DFT results

Compound & Symmetry & Theory & K$_{R}$ (300 K, MLIP) [GPa] & measured \\
\hline
YAl6SiP8 & P3m1 & a learned potential, Reuss's bound at 300 K, on a structure that the potential relaxed and DFT didn't & 88.2 & - \\
cubic CaF$_{2}$ & - & a learned potential, Reuss's bound at 300 K, on a structure that the potential relaxed and DFT didn't & 83.4 & bulk modulus = 86.3 GPa (isothermal) \\
layered LiCrO$_{2}$ & R-3m, #166 & a learned potential, Reuss's bound at 300 K, on a structure that the potential relaxed and DFT didn't & 128.2 & bulk modulus = 161 GPa (powder, 300 K, synchrotron X-ray diffraction in a diamond anvil cell with neon) \\
trigonal Al$_{5}$Si$_{5}$C$_{6}$N$_{4}$ & P3m1, #156 & a learned potential, Reuss's bound at 300 K, on a structure that the potential relaxed and DFT didn't & 207.1 & - \\
holmium palladium germanide HoPd5Ge3 & Amm2, no. 38 & a learned potential, Reuss's bound at 300 K, on a structure that the potential relaxed and DFT didn't & 144.9 & - \\
cubic Be(CN)$_{2}$ & P-43m, #215 & a learned potential, Reuss's bound at 300 K, on a structure that the potential relaxed and DFT didn't & 62.7 & - \\
trigonal YTiTaO$_{6}$ & P312, #149 & PET-OMAD, Reuss's bound at 300 K (on a structure that the potential relaxed and DFT didn't) & 147 & - \\
orthorhombic Zr$_{2}$GeAs & Cmcm, #63 & PET-OMAD, Reuss's bound at 300 K (on a structure that the potential relaxed and DFT didn't) & 120 & - \\
hexagonal Sr$_{3}$BAsO$_{3}$ & P6$_{3}$/mmc, #194 & a learned potential, Reuss's bound at 300 K, on a structure that the potential relaxed and DFT didn't & 57.5 & - \\
hexagonal LuPdAs & P6$_{3}$mc, #186 & a learned potential, Reuss's bound at 300 K, on a structure that the potential relaxed and DFT didn't & 111.2 & - \\
neodymium ruthenium boride NdRu2B2 & Fddd, no. 70 & PET-OMat, Reuss's bound at 300 K (on a structure that the potential relaxed and DFT didn't) & 163 & - \\
monoclinic DyWN$_{2}$ & C2/m, #12 & PET-OMat, Reuss's bound at 300 K (on a structure that the potential relaxed and DFT didn't) & 224 & - \\